Calculated properties

Q: What does r²SCAN give for CuCrO4 (Cmcm)?
A: The net magnetic moment μ is 0.17 μB/atom.

Task: estimate the BEEF-vdW result for trigonal Sc4TiMnPt6 (P-3m1).
Answer: electronic density of states near the Fermi level (within about 0.4 eV) 0.773 states/eV per atom, spin polarisation of the electronic states near the Fermi level -9.01 % and maximum local spin moment 3.469 Bohr magnetons

Q: What does LDA give for monoclinic Rb3SiTe3 (C2/m) (on the lattice of K3SiTe3)?
A: The computed electronic band gap is 1.68 eV.

Task: estimate the r²SCAN+rVV10 result for monoclinic WNb3S7Te (Pm) (-2.4% biaxial strain in the (001) plane).
Answer: lattice constant a 5.650 Å, lattice constant b 3.265 Å, unit cell dimension c 12.69 Å, theoretical density 5.781 g/cm3, ⟨dNN⟩ 2.454 Å and distance from tungsten to the closest atom in its first coordination shell 2.389 Å

Q: What does optB88-vdW give for monoclinic InGa3Se4Te2 (Cm)?
A: The computed Eg (direct) is 0.572 eV.

Q: What does rVV10 give for monoclinic PbHgS2 (P21/m)?
A: The computed Eg (direct) is 0.695 eV.

Q: What does mTASK give for O1-NiO2 (P-3m1) (-1.5% uniaxial strain along [0001])?
A: The computed electronic band gap is 1.74 eV.

Q: What does PET-OMat-S+D3(BJ) (machine-learned potential) give for monoclinic LiH3O2 (C2/m) (-0.75% biaxial strain in the (001) plane)?
A: The strain-induced change in total energy is 0.137 meV per atom and the ⟨σ∥⟩ (tension positive) is -0.404 GPa.

Task: estimate the SevenNet-l3i5 (machine-learned potential) result for tetragonal Pt4Ni5 (I4/mmm) (+1.6% biaxial strain in the (001) plane, other dimensions held).
Answer: strain-induced change in total energy 7.720 meV per atom and ⟨σ∥⟩ (tension positive) 5.650 GPa

Task: estimate the SG4 result for W5Ta (P4/mmm) (+1% biaxial strain in the (001) plane).
Answer: electronic density of states near the Fermi level (within about 0.2 eV) 0.389 states/eV per atom, strain-induced change in total energy 5.035 meV per atom and ⟨σ∥⟩ (tension positive) 5.106 GPa

Task: estimate the MACE-MPA-0 (machine-learned potential) result for tetragonal Sr2IrO4 (I4/mmm) (at 15 GPa).
Answer: average volume per atom 13.0 Å^3/atom
Experiment gives Sr2IrO4 (I41/acd) at ambient pressure a volume of 13.89 Å³/atom (diffraction).

Task: estimate the r²SCAN result for orthorhombic Nb8Mo6FeNi (Fmmm) (at 12 GPa).
Answer: electronic density of states near the Fermi level (within about 0.4 eV) 0.709 states/eV per atom

Q: What does r²SCAN give for rhombohedral CuInSi2O6 (R3) (-0.5% biaxial strain in the (0001) plane)?
A: The average volume per atom is 9.7 Å^3/atom.

Task: estimate the r²SCAN result for tetragonal Fe2CoNi9 (P4/mmm).
Answer: formation energy from the elements -0.08 eV/atom

Q: What does OFR2 give for tetragonal Ag4Cu3Al (I4/mmm) (on the lattice of Pt4Cu3Al)?
A: The electronic density of states near the Fermi level (within about 0.2 eV) is 0.304 states/eV per atom.

Task: estimate the HSE06 result for cubic CmPd3 (Pm-3m).
Answer: computed electronic band gap 0.00 eV

Q: What does r²SCAN give for tetragonal spinel ZnV2O4?
A: The electronic density of states near the Fermi level (within about 0.4 eV) is 0.464 states/eV per atom and the maximum local spin moment is 1.683 Bohr magnetons.
Experimentally, it has an ordered moment of 0.65 μB (for V, 1.8 K, neutron powder diffraction).

Q: What does r²SCAN+rVV10 give for trigonal SbCl3 (P-31m)?
A: The average volume per atom is 29.3 Å^3/atom.

Q: What does LDA (VWN) give for cubic V6AlSn (Pm-3)?
A: The electronic density of states near the Fermi level (within about 0.2 eV) is 1.739 states/eV per atom and the maximum local spin moment is 0.000 Bohr magnetons.

Task: estimate the MACE-MPA-0 (machine-learned potential) result for tetragonal FeRhCu (P4/nmm).
Answer: elastic constant C44 91.41 GPa, Poisson's ratio from the Hill-averaged bulk and shear moduli 0.316, aggregate compressional wave velocity VP 4.962 km s⁻¹, polycrystalline transverse sound velocity 2.574 km s⁻¹ and ΘD (elastic) 364.9 K

Task: estimate the WC result for monoclinic HfNi3Si4 (Pm) (-4.5% biaxial strain in the (010) plane, other dimensions held).
Answer: electronic density of states near the Fermi level (within about 0.2 eV) 0.385 states/eV per atom

Q: What does r²SCAN give for tetragonal EuAg2Si2 (I4/mmm) (+1.6% biaxial strain in the (110) plane, other dimensions held)?
A: The electronic density of states near the Fermi level (within about 0.2 eV) is 1.029 states/eV per atom, the spin polarisation of the electronic states near the Fermi level is 73.96 % and the maximum local spin moment is 6.414 Bohr magnetons.

Task: estimate the r²SCAN+rVV10 result for orthorhombic Sr2In2Se5 (Ima2) (remark: doubtful: it includes the strain energy of another functional's geometry).
Answer: formation energy from the elements -1.37 eV/atom

Task: estimate the MEAM (force field) result for D024 TiPt3 (P63/mmc) (+1% biaxial strain in the (0001) plane).
Answer: strain-induced change in total energy 3.523 meV per atom and ⟨σ∥⟩ (tension positive) 3.614 GPa